According to LDA on rescaled PBEsol geometries, the (210) surface of W (Im-3m) (unreconstructed, vicinal to (110)) (remark: not checked against measurements) has a work function of 4.59 eV. In experiments on it, the work function is 4.38 eV ((210) face). At the RPBE on rescaled PBEsol geometries level, a (112)-oriented scandium trialuminide surface (L12 structure, unreconstructed, vicinal to (111), second lowest-energy edge termination in PBEsol at midway chemical potentials, whose least coordinated atom is Al with 7 neighbours, with 0.33 fewer Sc atoms per period than the crystal and its terraces would have) (remark: not checked against measurements) shows a work function of 4.01 eV. According to optB88-vdW//rev-vdW-DF2, the (110) surface of NiSi (Pnma) (outer planes as cut: Si/Ni2/Si/Si at depths of 0.0/0.5/1.0/1.4 Å, axes: 5.2 × 3.4 × 5.6 Å) (remark: not checked against measurements) has a work function of 4.90 eV. As measured, NiSi (Pnma) has a work function of 4.82 eV. At the r²SCAN+rVV10 level, an epitaxial Ru monolayer with the in-plane lattice constant of its Rh(111) substrate (remark: the slab's magnetism may be an artefact; the added element's arrangement is assumed) shows a work function of 5.33 eV. At the RPBE level, Co(0001) with Si on 1/4 of the lattice sites of the first layer (remark: the added element's arrangement is assumed) shows a work function of 4.63 eV. According to r²SCAN+rVV10//rev-vdW-DF2, a (201)-oriented cubic PdAl surface (P213) (outer planes as cut: Al/Al/Al/Pd at depths of 0.0/0.4/0.7/0.9 Å) (remark: not checked against measurements) has a work function of 4.46 eV. At the r²SCAN+rVV10//rev-vdW-DF2 level, a (201)-oriented orthorhombic platinum silicide surface (Pnma) (outer planes as cut: Pt/Si/Pt/Pt at depths of 0.0/0.2/0.3/1.3 Å, axes: 5.7 × 3.6 × 6.0 Å) (remark: not checked against measurements) shows a work function of 5.22 eV. In the lab, PtSi (Pnma) shows a work function of 4.97 eV. At the optB88-vdW//rev-vdW-DF2 level, a (011)-oriented orthorhombic hafnium monosilicide surface (Pnma) (outer planes as cut: Si2/Si2/Hf2/Hf2 at depths of 0.0/0.7/1.5/2.2 Å, axes: 6.9 × 3.8 × 5.2 Å) (remark: not checked against measurements) shows a work function of 5.19 eV. At the optB88-vdW//rev-vdW-DF2 level, a (201)-oriented orthorhombic titanium monosilicide surface (Pnma) (outer planes as cut: TiSi/Si/Si/TiSi at depths of 0.0/0.6/0.9/1.5 Å, axes: 6.5 × 3.6 × 5.0 Å) (remark: not checked against measurements) shows a work function of 4.23 eV. According to r²SCAN+rVV10 on rescaled PBEsol geometries, the (021) surface of NiSi2 (fluorite structure, unreconstructed, terrace ending in a whole Si-Ni-Si layer, vicinal to (111), third lowest-energy edge termination in PBEsol at midway chemical potentials, whose least coordinated atom is Si with 4 neighbours, stoichiometric) (remark: not checked against measurements) has a work function of 5.01 eV. According to RPBE//rev-vdW-DF2, a (10-12)-oriented hexagonal tantalum disilicide surface (P6422) (outer planes as cut: Si2/Si/TaSi/Ta at depths of 0.0/0.5/0.9/1.3 Å) (remark: not checked against measurements) has a work function of 4.67 eV. In the lab, TaSi2 (P6222) shows a work function of 4.71 eV (298 K). According to RPBE//rev-vdW-DF2, a (101)-oriented orthorhombic dinickel silicide surface (Pnma) (outer planes as cut: Ni/Ni/Si/Ni at depths of 0.0/0.1/0.3/0.6 Å, axes: 5.0 × 3.7 × 7.0 Å) (remark: not checked against measurements) has a work function of 4.50 eV. In experiments on Ni2Si (Pnma), the work function is 4.79 eV (polycrystal). At the PBEsol level, a (553)-oriented cubic aluminum surface (Fm-3m) (unreconstructed, vicinal to (111)) (remark: not checked against measurements) shows a work function of 4.11 eV. In experiments on Al (Fm-3m), the work function is 4.08 eV (approximate, electrode metal). At the r²SCAN+rVV10//rev-vdW-DF2 level, a (111)-oriented orthorhombic rhodium silicide surface (Pnma) (outer planes as cut: Si/Rh/Si2/Rh at depths of 0.0/0.2/0.3/0.4 Å, axes: 5.6 × 3.1 × 6.4 Å) (remark: not checked against measurements) shows a work function of 4.73 eV. According to r²SCAN+rVV10 on rescaled PBEsol geometries, the (13 11 -1) face of cubic copper (Fm-3m) (unreconstructed, vicinal to (110)) (remark: not checked against measurements) has a work function of 4.44 eV. At the r²SCAN+rVV10 level, one layer of pseudomorphic W on Mo(110) (remark: the added element's arrangement is assumed) shows a work function of 5.04 eV. According to LDA on rescaled PBEsol geometries, the (5 -1 1) face of cubic titanium nitride (Fm-3m) (unreconstructed, vicinal to (100), second lowest-energy edge termination in PBEsol at midway chemical potentials, whose least coordinated atom is Ti with 3 neighbours, with 0.5 fewer N atoms per period than the crystal and its terraces would have) (remark: not checked against measurements) has a work function of 3.51 eV. At the optB88-vdW//rev-vdW-DF2 level, the (110) surface of CuAl2 (I4/mcm) (outer planes as cut: Al/Cu2/Al/Al2 at depths of 0.0/0.8/1.6/2.9 Å, axes: 6.0 × 6.0 × 4.9 Å) (remark: not checked against measurements) shows a work function of 4.49 eV. At the r2SCAN level, the (310) surface of Ir (Fm-3m) (15.8 Å slab, with a stepped cut in a cell of 7.19 × 7.19 Å at 115°) shows a work function of 5.28 eV. In experiments on Ir (fcc, Fm-3m), the work function is 5.27 eV (298 K). At the optB88-vdW//rev-vdW-DF2 level, the (10-11) surface of VSi2 (P6222) (outer planes as cut: VSi/Si/Si2/Si at depths of 0.0/0.5/1.1/1.7 Å) (remark: not checked against measurements) shows a work function of 4.42 eV. As measured, VSi2 (P6422) has a work function of 4.63 eV (photoemission in ultrahigh vacuum). According to rev-vdW-DF2, a (211)-oriented tetragonal molybdenum disilicide surface (I4/mmm) (outer planes as cut: Mo/Si/Si/Mo at depths of 0.0/0.5/0.9/1.4 Å, axes: 3.2 × 3.2 × 7.9 Å) (remark: not checked against measurements) has a work function of 3.99 eV. Measurements on MoSi2 (I4/mmm) find a work function of 4.73 eV. At the r²SCAN+rVV10//rev-vdW-DF2 level, a (10-11)-oriented hexagonal pentatitanium trisilicide surface (P63/mcm) (outer planes as cut: Ti/Si/Ti2/Si at depths of 0.0/0.1/0.7/1.2 Å) (remark: not checked against measurements) shows a work function of 3.75 eV. When Ti5Si3 (P63/mcm) is measured, the work function is 3.71 eV. At the r²SCAN+rVV10//rev-vdW-DF2 level, a (10-10)-oriented hexagonal niobium disilicide surface (P6422) (outer planes as cut: Nb/Si2/Si/Nb2 at depths of 0.0/0.7/1.3/2.1 Å) (remark: not checked against measurements) shows a work function of 3.66 eV. In experiments on NbSi2 (P6222), the work function is 4.2 eV. At the r2SCAN level, a (100)-oriented tetragonal tungsten disilicide surface (I4/mmm) (C11b structure, 16.1 Å slab, with a stepped cut in a cell of 3.21 × 15.60 Å) shows a work function of 4.84 eV. As measured, WSi2 (I4/mmm) has a work function of 4.7 eV (300 K). At the RPBE//rev-vdW-DF2 level, the (100) surface of Mo5Si3 (I4/mcm) (outer planes as cut: Si2/Mo2/Mo2/Si2 at depths of 0.0/0.6/1.0/1.6 Å, axes: 9.7 × 9.7 × 4.9 Å) (remark: not checked against measurements) shows a work function of 4.40 eV. At the optB88-vdW//rev-vdW-DF2 level, a (210)-oriented cubic cobalt monosilicide surface (P213) (outer planes as cut: Co/Si/Si/Co at depths of 0.0/0.1/0.2/0.3 Å) (remark: not checked against measurements) shows a work function of 4.80 eV. Experiment gives CoSi (P213) a work function of 4.87 eV (polycrystal). At the LDA on rescaled PBEsol geometries level, the (1 1 -2 11) surface of Ru (P63/mmc) (unreconstructed, vicinal to (0001)) (remark: not checked against measurements) shows a work function of 4.95 eV. According to optB88-vdW//rev-vdW-DF2, a (100)-oriented orthorhombic iridium monosilicide surface (Pnma) (outer planes as cut: Ir2/Si/Si/Ir2 at depths of 0.0/1.0/1.8/2.8 Å, axes: 5.6 × 3.3 × 6.3 Å) (remark: not checked against measurements) has a work function of 5.29 eV. In experiments on IrSi (Pnma), the work function is 5.08 eV (photoemission in UHV). At the RPBE level, Ti(0001) under 1.5% of biaxial compression shows a work function of 4.06 eV. According to RPBE//rev-vdW-DF2, a (201)-oriented orthorhombic scandium monosilicide surface (Cmcm) (axes: 4.0 × 9.9 × 3.7 Å) (remark: not checked against measurements) has a work function of 3.52 eV. According to optB88-vdW//rev-vdW-DF2, a (211)-oriented cubic ruthenium aluminide surface (Pm-3m) (remark: not checked against measurements) has a work function of 4.76 eV. According to rev-vdW-DF2, a (101)-oriented tetragonal diplatinum silicide surface (I4/mmm) (outer planes as cut: Pt/Si/Pt/Pt at depths of 0.0/0.8/1.7/3.3 Å, axes: 4.0 × 4.0 × 6.0 Å) (remark: not checked against measurements) has a work function of 5.20 eV. Measurements on Pt2Si (I4/mmm) find a work function of 5.6 eV (approximate mid-value of reported values).